Simulation summary

According to MS2, orthorhombic Ag2InSbSe4 (Aem2, no. 39) has a calculated bandgap of 1.3 eV. At the r2SCAN+D3(BJ) level, hexagonal Hf5In (P-62m, no. 189) shows a calculated bandgap of 0.0 eV. According to HSE03, the (0 1 0) surface of monoclinic Cd2ZnSeTe2 (Cm, no. 8) (4.4 Å thin film) has a calculated bandgap of 2.7 eV. At the r²SCAN level, Cr3Si-type Nb3Al shows a calculated bandgap of 0.0 eV. As measured, it has a band gap of 0 eV (a metal, no gap).